Calculated properties

hafnium tin carbide MAX phase | HSEsol | isotropic shear modulus 97.8 GPa | isotropic Young's modulus 243 GPa | isotropic Poisson's ratio 0.242 | elastic constant C11 276 GPa | elastic constant C12 74.1 GPa | elastic constant C13 112 GPa; vs experimental value: Young's modulus = 237 GPa (211 MAX phase)
spinel zinc chromite | vdW-DF2 | isotropic shear modulus 68.6 GPa | isotropic Young's modulus 180 GPa | isotropic Poisson's ratio 0.313 | elastic constant C11 235 GPa | elastic constant C12 123 GPa | elastic constant C13 123 GPa
Cs2AgBiBr6 (Fm-3m) | HSE06 | isotropic shear modulus 7.79 GPa | isotropic Young's modulus 20.8 GPa | isotropic Poisson's ratio 0.336 | elastic constant C11 33.5 GPa | elastic constant C12 15.1 GPa | elastic constant C13 15.1 GPa; vs experimental value: Young's modulus = 22.6 GPa, C11 = 44.5 GPa (by inelastic x-ray scattering, on a single crystal), C12 = 17.6 GPa (by inelastic x-ray scattering, on a single crystal)
paraelectric CDP | rVV10 | isotropic shear modulus 11.7 GPa | isotropic Young's modulus 30.5 GPa | isotropic Poisson's ratio 0.309 | elastic constant C11 87.2 GPa | elastic constant C12 16.5 GPa | elastic constant C13 11.6 GPa
zinc-blende mercuric telluride | LDA | isotropic shear modulus 15.2 GPa | isotropic Young's modulus 41.2 GPa | isotropic Poisson's ratio 0.355 | elastic constant C11 58.6 GPa | elastic constant C12 41.8 GPa | elastic constant C13 41.8 GPa; vs experimental value: shear modulus = 14.7 GPa, Young's modulus = 39.4 GPa (290 K, Hill average from single-crystal stiffnesses), Poisson's ratio = 0.35 (290 K, Hill average from single-crystal stiffnesses), C11 = 53.6 GPa (cubic), C12 = 38.1 GPa (zincblende, 290 K)
yttrium hexaboride (YB6) (Pm-3m) | BEEF-vdW | isotropic shear modulus 75.3 GPa | isotropic Young's modulus 197 GPa | isotropic Poisson's ratio 0.309 | elastic constant C11 455 GPa | elastic constant C12 31.3 GPa | elastic constant C13 31.3 GPa; vs experimental value: Young's modulus = 383 GPa
dioptase (CuSiO3·H2O) | vdW-DF3-opt2 | isotropic shear modulus 39.5 GPa | isotropic Young's modulus 104 GPa | isotropic Poisson's ratio 0.312 | elastic constant C11 148 GPa | elastic constant C12 69.4 GPa | elastic constant C13 58.3 GPa
Mn7SiO12 (I41/acd) | BLYP | isotropic shear modulus 64.6 GPa | isotropic Young's modulus 170 GPa | isotropic Poisson's ratio 0.320 | elastic constant C11 232 GPa | elastic constant C12 114 GPa | elastic constant C13 116 GPa